Calculated properties

| Crystal | Space group | Theory | Volume per atom [A^3/atom] | experiment |
|---|---|---|---|---|
| TlCl | Pm3̄m | r²SCAN+rVV10 | 27.3 | volume = 29.68 Å³/atom (diffraction) |
| K5(CN2)2Br | I4/mmm | r²SCAN+rVV10 | 19.6 | - |
| kotoite-type Cd₃(BO₃)₂ | - | HSE06 hybrid DFT | 11.8 | volume = 11.70 Å³/atom (290 K, diffraction) |
| WTeS | Cm | r²SCAN+rVV10 | 22.3 | - |
| TiO₂ | Pbca | r2SCAN meta-GGA | 9.6 | TiO2 (P42/mnm): volume = 10.41 Å³/atom (diffraction) |
| RbRhSnO₄ | P2₁/m | r2SCAN meta-GGA | 16.0 | - |
| CsRh48Te8 | P-42m | r²SCAN+rVV10 | 17.4 | - |
| Pb4Al2O7 | P-3 | vdW-DF-cx | 17.3 | - |
| Cs₄Be₃As₂S₂ | Cccm | HSEsol | 27.3 | - |
| Mg₃HgB₆O₁₃ | Cmc2₁ | r2SCAN meta-GGA | 9.4 | - |
| AgCuIn2Se4 | I-4 | r2SCAN meta-GGA | 26.2 | - |
| GaSnBi₂ | I4̄2d | r²SCAN+rVV10 | 36.8 | - |
| Sr₄Ce₄O₁₁(O₂) | Pm | r2SCAN meta-GGA | 15.6 | - |
| tetragonal Rh₂CoSb | - | r2SCAN meta-GGA | 14.7 | - |
| SmPaO₄ | R3̄m | r2SCAN meta-GGA | 13.4 | - |
| AcW₄Mo₂N₉ | Cm | r2SCAN meta-GGA | 12.6 | - |